Computed values

We ran DFT-PBE on ordered Mg$_{0.25}$Cd$_{0.25}$Zn$_{0.5}$Te (Cm, #8) and found that its atomic volume is 32 A^3/atom. We ran PET-OMAD-S+D3(BJ) (machine-learned potential) on In$_6$SbP$_3$As$_2$ (P3m1, #156) and found that its atomic volume is 27 A^3/atom. We ran DFT (LDA) on MnFeCo (P3m1) and found that its atomic volume is 10 A^3/atom. We ran DFT (LDA) on ordered In$_{0.5}$Al$_{0.5}$N (P3m1, #156) and found that its atomic volume is 13 A^3/atom. When ordered Hf$_{0.5}$Zr$_{0.5}$C (R$\bar{3}$m, #166) is calculated with DFT-PBEsol, the atomic volume is 12 A^3/atom. When ordered Al$_{0.75}$In$_{0.25}$Te$_{0.25}$Se$_{0.375}$S$_{0.375}$ (P3m1, #156) is calculated with MACE-MPA-0+D3(BJ) (machine-learned potential), the atomic volume is 26 A^3/atom. When Ca4SiI4 (P-43m) is calculated with DFT (LDA), the atomic volume is 40 A^3/atom. We ran SevenNet-0 (machine-learned potential) on HfZrTiGeO$_8$ (I$\bar{4}$, #82) and found that its atomic volume is 11 A^3/atom. We ran r2SCAN+D3(BJ) on ordered Cs$_{0.5}$K$_{0.5}$NaSe (P$\bar{4}$m2, #115) and found that its atomic volume is 35 A^3/atom. When BeBrCl (Ima2) is calculated with rev-vdW-DF2, the atomic volume is 24 A^3/atom. When ordered BiSbS$_{1.5}$Se$_{1.5}$ (Cm, #8) is calculated with DFT (LDA), the atomic volume is 25 A^3/atom. When Al$_3$BP$_4$ (P$\bar{4}$3m, #215) is calculated with PET-OMat-S (machine-learned potential), the atomic volume is 18 A^3/atom. When tetragonal tungsten trioxide (P4/ncc, #130) is calculated with PET-OMat-S (machine-learned potential) (remark: doubtful), the atomic volume is 14 A^3/atom. Measurements on WO3 (P4/ncc) find a volume of 13.74 Å³/atom (diffraction). When CoNi$_2$Si$_6$ (P$\bar{3}$m1, #164) is calculated with SevenNet-l3i5 (machine-learned potential), the atomic volume is 13 A^3/atom. We ran DFT-r2SCAN on ordered Al$_{0.5}$Ga$_{0.5}$P (P$\bar{4}$m2, #115) and found that its atomic volume is 21 A^3/atom. We ran MACE-MPA-0 (machine-learned potential) on GeSiN$_2$O (Cm, #8) and found that its atomic volume is 13 A^3/atom. We ran DFT-r2SCAN on Ga$_4$Al$_2$AsP$_5$ (P1, #1) and found that its atomic volume is 21 A^3/atom. We ran DFT-PBEsol on AlBSbAs (Pm, #6) and found that its atomic volume is 21 A^3/atom. When ordered Hf$_{0.5}$Zr$_{0.25}$Ti$_{0.25}$O$_2$ (P1, #1) is calculated with DFT-PBEsol, the atomic volume is 11 A^3/atom. We ran DFT-PBEsol on Cu3Rh (Pm-3m) and found that its atomic volume is 12 A^3/atom. We ran PET-OMat-S+D3(BJ) (machine-learned potential) on ordered Sr$_{0.5}$Ca$_{0.5}$TiO$_3$ (Fm$\bar{3}$m, #225) and found that its atomic volume is 12 A^3/atom. When ordered W$_{0.5}$Mo$_{0.5}$GeSi (Amm2, #38) is calculated with DFT-PBE, the atomic volume is 15 A^3/atom. When InGa$_2$As$_2$Bi (P3m1, #156) is calculated with PET-OMAD-S (machine-learned potential), the atomic volume is 27 A^3/atom. When HfVO4 (Pmc21) is calculated with DFT-PBEsol, the atomic volume is 17 A^3/atom.